First-principles data

formula & space group & system & functional & volume [Å^3/atom] & measured \\
\hline
C2GeHf3 & P63/mmc & - & DFT-PBEsol & 14 & - \\
Al3As4Ga2P & Imm2 & - & DFT-r2SCAN & 22 & - \\
KO6PbZr2 & C2/c & - & DFT-r2SCAN & 18 & - \\
BaFeLaMg2 & Imma & Imma ordered phase & DFT-r2SCAN & 28 & - \\
CoF4Pb & C2/m & - & optPBE-vdW & 16 & - \\
AgAl2Ni & Imm2 & - & DFT-PBEsol & 14 & - \\
LiAgScAlSe4 & C2 & - & PET-MAD-S 1.6 (machine-learned potential) & 25 & - \\
HfNb2Si3Ge3 & C2 & - & DFT-r2SCAN & 16 & - \\
Al2LaLuO6 & P4/mmm & pressurized to 3 GPa & DFT-HSE06 & 10 & - \\
FeGa5U & P4/mmm & - & SevenNet-0 (machine-learned potential) & 17 & - \\
Al4As3GaN2 & I-4m2 & - & r2SCAN+D3(BJ) & 17 & - \\
InSb2Zn2 & Fmm2 & - & DFT-r2SCAN & 26 & - \\
Al6NbRu2 & Fmmm & - & DFT-PBEsol & 15 & - \\
Zr6Ge2N & P-31m & - & HISS & 20 & - \\
Ag3Ru4 & R-3m & +2% biaxial strain parallel to (0001) & vdW-DF2 & 18 & - \\
MgCrRh2 & P4/mmm & - & DFT-PBEsol & 14 & - \\
TaMoIrRh & Pmmm & - & DFT-HSE06 & 15 & - \\
HgPbSe & P3m1 & - & DFT-PBEsol & 28 & - \\
Al4As3GaP2 & R3m & - & DFT-PBEsol & 22 & - \\
BaCrF6 & Fm-3m & 120° magnetic spiral & DFT-r2SCAN & 21 & BaCrF6 (R-3m): volume 13.83 Å³/atom (diffraction) \\
stannite Cu2CdSnS4 & I-42m & +1% uniaxial strain along [100] & DFT-r2SCAN & 21 & - \\
HgI & F-43m & pressurized to 0.5 GPa & rev-vdW-DF2 & 46 & HgI (I4/mmm) at ambient pressure: volume 35.39 Å³/atom (diffraction) \\
Ta6WMo & Pmmm & - & DFT-r2SCAN & 17 & - \\
Cd3Ru2Y & P6/mmm & pressurized to 20 GPa & DFT-PBEsol & 17 & - \\
Nb2Ni & Cmmm & Cmmm ordered phase & DFT-PBEsol & 15 & - \\
BaO8SrZr3 & Cm & - & DFT-PBEsol & 16 & - \\
AgCo8NiPt2 & P2/m & uniaxial strain ∥ [010]: -2% & DFT-PBEsol & 12 & - \\
Au2Cr & Pnma & pressurized to 6 GPa & DFT-HSE06 & 16 & - \\
PoZr & P63/mmc & - & DFT-PBEsol & 25 & volume 24.30 Å³/atom (diffraction) \\
BPRu2Y & Cmcm & - & MACE-MPA-0 (machine-learned potential) & 15 & - \\
S3Sc2 & Fddd & - & DFT-r2SCAN & 21 & - \\
Al5Cu2Ta & I4/mmm & - & HISS & 14 & - \\